1. zinc blende GaP (#216), on the lattice of AlP: DFT-PBE (remark: without LO-TO splitting) highest Γ-point phonon frequency 345 cm-1; vs experimental value: unstrained GaP (zinc blende, F-43m): highest zone-centre phonon = 367.3 cm⁻¹ (300 K, Raman scattering)
2. tetragonal ordered Al₀.₅Ga₀.₅ (#123), at 8 GPa: DFT-PBE (remark: without LO-TO splitting) highest Γ-point phonon frequency 284 cm-1
3. Pt8GeSi7 (Pm): SevenNet-0 (machine-learned potential) (remark: without LO-TO splitting) highest Γ-point phonon frequency 353 cm-1
4. 4H-SiC: DFT-PBEsol (remark: without LO-TO splitting) highest Γ-point phonon frequency 906 cm-1; vs experimental value: SiC (3C (zinc blende), F-43m): highest zone-centre phonon = 797.5 cm⁻¹ (292 K, FTIR reflectance)
5. B11 ZrAg: PET-OMAD-S (machine-learned potential) (remark: without LO-TO splitting) highest Γ-point phonon frequency 212 cm-1
6. monoclinic ordered Ge₁.₅Si₁.₅N₄ (#5): SevenNet-0 (machine-learned potential) (remark: without LO-TO splitting) highest Γ-point phonon frequency 895 cm-1
7. tetragonal CSi₉ (#119): MACE-MPA-0 (machine-learned potential) (remark: without LO-TO splitting) highest Γ-point phonon frequency 535 cm-1
8. hexagonal LaH₂F (#191): SevenNet-0 (machine-learned potential) (remark: without LO-TO splitting) highest Γ-point phonon frequency 1177 cm-1